formula, space group, functional, remark, top optical phonon [cm-1], expt.
Sr3Si2P4, C2/c, SevenNet-l3i5 (machine-learned potential), without LO-TO splitting, 432, -
SiGe, "Pm, No. 6", PBEsol, without LO-TO splitting, 474, "Si0.5Ge0.5 (diamond-type random alloy, Fd-3m): highest zone-centre phonon 490 cm⁻¹ (film, 300 K, Raman scattering)"